Calculated properties

* spinel FeCr2S4 (space group Fd-3m): vdW-DF2 formation energy -0.78 eV per atom; vs lab value: formation enthalpy = -488.4 kJ/mol (powder, 298.15 K, solid-state galvanic cell EMF)